DFT results

PBEsol predicts that K2AuBiI6 (Fm-3m) has an average volume per atom of 41.5 Å³/atom. r²SCAN+rVV10 predicts that NbOs2Al (Fm-3m) has an average volume per atom of 14.9 Å³/atom. MACE-MPA-0 (machine-learned potential) gives Cu2O (Pn-3m) (+2.4% equibiaxial strain in (110)) an average volume per atom of 13.2 Å³/atom. Experiment gives unstrained Cu2O (Pn-3m) a volume of 12.96 Å³/atom (diffraction). SCAN gives TlGaSb2 (P4/mmm) an average volume per atom of 26.5 Å³/atom. PBE predicts that rutile VO2 (under uniaxial strain of -1.2% in the [001] direction) has an average volume per atom of 9.9 Å³/atom. As measured, unstrained VO2 (P42/mnm) has a volume of 9.77 Å³/atom (diffraction). r2SCAN predicts that Zn3P2 (Pn-3m) has an average volume per atom of 18.0 Å³/atom. Experimentally, Zn3P2 (P42/nmc) has a volume of 18.59 Å³/atom (diffraction). PBEsol predicts that CoGe2 (P-3m1) has an average volume per atom of 14.1 Å³/atom. CHGNet 0.3.0 (machine-learned potential) predicts that VNbO4 (Cmmm) (+2% equibiaxial strain in (010)) has an average volume per atom of 11.8 Å³/atom.